Computed values

## C11b Cr2Al (I4/mmm), -1% uniaxial strain along [100]
LDA results
average volume per atom: 11.8 Å^3/atom

## Se₃V₂ (R3̄c, rhombohedral)
PET-OMat-S (machine-learned potential) results
remark: not the ground state
average volume per atom: 19.4 Å^3/atom

## InAl2PAs2 (I-4m2)
r²SCAN results
remark: doubtful
electron band mass: 0.16 m_0

## C₆HfNb₃Ta₂ (P4mm, tetragonal)
HSE06 results
remark: doubtful: it includes the strain energy of another functional's geometry
ΔE_f: -0.77 eV per atom

## Ga₂InSb₃ (Imm2, orthorhombic)
AM05 results
bulk elastic modulus: 47 GPa

## K₂Pt₃Te₄ (Fmmm, orthorhombic)
HLE17 results
calculated E_gap: 0.98 eV

## MoW₃ (Immm, orthorhombic), +1% (010) biaxial strain
PBEsol results
frequency of the lowest Γ-point optical mode (negative values denote imaginary frequencies): 122.5 1/cm

## 3R-niobium(IV) selenide, -1.5% uniaxial strain parallel to [112̄0]
HSE06+D3(BJ) results
average volume per atom: 20.0 Å^3/atom
measured: unstrained NbSe2 (R3m): volume 21.62 Å³/atom (diffraction)

## Ge₃S₂Se₂Sn (R3m, rhombohedral), -1.5% (0001) biaxial strain
PBEsol results
frequency of the lowest Γ-point optical mode (negative values denote imaginary frequencies): 55.61 1/cm

## AgLa₃O₆ (P2/m, monoclinic)
r²SCAN results
remark: without LO-TO splitting
highest Γ-point phonon frequency: 602 1/cm

## NNbO₂Pb (I4cm, tetragonal)
SCAN results
hole effective mass (harmonic mean over directions): 0.437 m_0

## Cu₂NiSc₃ (Cmmm, orthorhombic), (001) biaxial strain, ε_∥ = +3%, ε_⊥ = 0
AM05 results
density of states within about 0.2 eV of the Fermi energy: 0.750 states/eV per atom

## CaAlGaPo4 (I222)
PET-MAD-S 1.6+D3(BJ) (machine-learned potential) results
remark: without LO-TO splitting
highest Γ-point phonon frequency: 305 1/cm

## Al4NP2Sb (P-4m2), +1.6% biaxial strain in the (110) plane
HSE06 results
relative change in the (110) interplanar spacing: -1.300 %

## diamond (carbon), -2.4% uniaxial strain parallel to [111]
HSE06 results
calculated E_gap: 5.37 eV
measured: unstrained C (diamond II, Fd-3m): band gap 5.47 eV

## AuBaMg₂Si (I4mm, tetragonal)
HSE06 results
frequency of the lowest Γ-point optical mode (negative values denote imaginary frequencies): 82.46 1/cm

## Ag₄Nb (I4/m, tetragonal), (001) biaxial strain, ε_∥ = -3%, ε_⊥ = 0
PET-OMAD-S (machine-learned potential) results
frequency of the lowest Γ-point optical mode (negative values denote imaginary frequencies): 138.2 1/cm

## Ag₃In (Pmm2, orthorhombic)
HSE06 results
remark: doubtful: the cells may differ in a second way, such as a distortion that only some of them made, so their differences needn't come from the stated change
⟨v_F⟩: 10.67 10⁵ m/s

## MgZrSb (P4/nmm)
PET-OMAD-S (machine-learned potential) results
bulk elastic modulus: 69 GPa

## KLuTe₂ (R3̄m, rhombohedral)
r²SCAN results
electron band mass: 0.46 m_0

## Nb (Im-3m), +2% biaxial strain in the (001) plane
SG4 results
calculated E_gap: 0.00 eV
measured: unstrained Nb (Im-3m): band gap 0 eV (a metal, no gap)

## Ni₃Sr₂ (Immm, orthorhombic)
PBEsol results
frequency of the lowest Γ-point optical mode (negative values denote imaginary frequencies): 95.56 1/cm
electron-phonon coupling strength λ: 0.172
mean free path l_e of conduction electrons at 300 K: 10.44 nm

## AlCuNiTi (F4̄3m, cubic), +0.5% (001) biaxial strain
PBEsol results
density of states within about 0.2 eV of the Fermi energy: 0.513 states/eV per atom
⟨v_F⟩: 3.135 10⁵ m/s
energy relative to the unstrained structure: 0.336 meV atom⁻¹
direction-averaged in-plane stress σ_ip (positive for tension): 0.814 GPa

## Li₂MgSe₄Zr (P2/m, monoclinic)
PBEsol results
ΔE_f: -1.31 eV per atom